Simulation summary

CuIrO3 in P2/m by r2SCAN → energy of formation -0.82 eV per atom
Zr2CrAg in P4/nmm by r2SCAN → energy of formation 0.01 eV per atom
cristobalite-type PON in I2_12_12_1 by r2SCAN → energy of formation -1.28 eV per atom [observed: PON (alloy, I-42d): formation enthalpy -371.7 kJ/mol (298 K, high-temperature solution calorimetry in sodium molybdate melt)]
NaF in P6_3/mmc by r2SCAN → volume 14.6 Å³ per atom [observed: NaF (Fm-3m): volume 12.44 Å³/atom (303 K, diffraction)]
Hf3Cr3Si3H2 in Pmmn by r2SCAN → density 8.83 g/cm³, energy above competing phases 14 meV/atom, cohesive energy 4.89 eV/atom, states at Fermi level 0.33 per eV per atom
MgSiF6 in R-3, (01-12) surface by r2SCAN+rVV10 → ionization potential 10.14 eV
NbMnAs in Pnma by r2SCAN → shear modulus 82 GPa, Young's modulus 209 GPa
K2NiC25N(PF6)F4 in P1, (001) slab by r2SCAN+rVV10 → surface energy 0.17 J/m²